| Formula | Symmetry | Case | lab value | Theory | Remark | Result |
|---|---|---|---|---|---|---|
| Ge2STe | Cm, #8 | (100) in-plane biaxial strain of -1.5% | - | PW91 | - | cell volume per atom 24.3 Å³/atom |
| B2Re | Pmmn, #59 | - | - | RPBE | - | average DOS within approximately ±0.2 eV of the Fermi level 0.294 states/eV per atom |
| GePt4Si3 | R3m, #160 | - | - | DFT (PBE) | - | average DOS within approximately ±0.2 eV of the Fermi level 0.242 states/eV per atom |
| AgAuCo2 | P-6m2, #187 | +2.25% [1-100] uniaxial strain | - | DFT (r2SCAN) | - | total magnetic moment per atom 0.94 μB per atom |
| Mg2Pb2S3Se | P3m1, #156 | - | - | DFT (PBEsol) | - | formation energy from the elements -0.81 eV per atom |
| Ga4GeSn3 | I-42m, #121 | - | - | PET-OMAD-S (machine-learned potential) | - | formation energy from the elements 0.05 eV per atom |
| CuMnO2 | P-1 | +4.5% biaxial strain in the (001) plane | - | DFT (PBEsol) | - | longest Mn bond length in the first coordination shell 1.953 Å; ε_zz (z normal to the (001) plane) -2.464 % |
| Cd4S3Se | Cm, #8 | (001) in-plane biaxial strain of -4.5% | - | DFT (PBE) | - | length of lattice vector a 14.96 Å; unit-cell parameter b 4.056 Å; unit-cell parameter c 7.545 Å; theoretical density 5.014 g/cm^3; average nearest-neighbor distance 2.550 Å; distance from sulfur to the closest atom in its first coordination shell 2.533 Å |
| CoFe | Pm-3m | - | - | DFT (PBE) | without LO-TO splitting | top zone-centre optical mode 245 cm⁻¹ |
| InMnO3 | P6_3/mmc, #194 | (0001) in-plane biaxial strain of -2.4% | - | TPSS | not the ground state | total magnetic moment per atom 0.74 μB per atom |
| Si2GeO6 | C222 | +2% biaxial strain in the (100) plane, other dimensions held | - | SevenNet-0 (machine-learned potential) | - | ΔE vs. the undeformed cell 9.227 meV per atom; average of the two in-plane principal stresses (tension taken as positive) 4.824 GPa |
| BSb | - | sheet | - | DFT (r2SCAN) | without LO-TO splitting | top zone-centre optical mode 720 cm⁻¹ |
| AlSb | F-43m | - | volume 28.86 Å³/atom (diffraction) | DFT (PBEsol) | - | cell volume per atom 29.3 Å³/atom |
| Pd2SeTe | P-6m2, #187 | - | - | SevenNet-l3i5 (machine-learned potential) | - | frequency of the lowest Γ-point optical mode (negative values denote imaginary frequencies) -90.46 cm⁻¹ |
| TeMoO6 | P21/m | - | - | DFT (PBE) | doubtful: it includes the strain energy of another functional's geometry | formation energy from the elements -0.95 eV per atom |
| Al4Eu | I4/mmm, #139 | - | saturation moment per atom 1.36 μB (tetragonal BaAl4-type, single crystal, in a saturating field, 2 K, magnetisation versus field) | DFT (PBE) | - | total magnetic moment per atom 1.39 μB per atom |
| Hg3S2Se | P3m1, #156 | - | - | PW91 | doubtful: it includes the strain energy of another functional's geometry | formation energy from the elements -0.20 eV per atom |
| γ-CuTi-type AgTi | - | - | AgTi (P4/mmm): volume 17.17 Å³/atom (diffraction) | EAM (force field) | - | cell volume per atom 17.7 Å³/atom |
| BaCuO4Zr | I4mm, #107 | at a pressure of 8 GPa | - | DFT (PBEsol) | - | cell volume per atom 12.7 Å³/atom |
| BaO6PbTi2 | Pmm2, #25 | (001) in-plane biaxial strain of +3% | - | DFT (PBEsol) | - | computed lowest direct band-gap energy E_dir 1.935 eV |
| C5Si4Sn | R3m, #160 | - | - | DFT (PBE) | - | frequency of the lowest Γ-point optical mode (negative values denote imaginary frequencies) 100.1 cm⁻¹; average ε_∞ 7.673 |
| PtAuNi2Si2 | P3m1 | -1% biaxial strain in the (0001) plane | - | DFT (LDA) | - | cell volume per atom 13.4 Å³/atom |
| GeO8Si3 | P2/m, #10 | under uniaxial strain of -3.6% in the [100] direction, other dimensions fixed | - | DFT (PBE) | - | ΔE vs. the undeformed cell 13.62 meV per atom; uniaxial normal stress (compression negative) -14.17 GPa |
| LuMn6Sn6 | P6/mmm, #191 | lattice fixed to that of LuRe6Sn6 | - | DFT (PBE) | - | total magnetic moment per atom 1.04 μB per atom |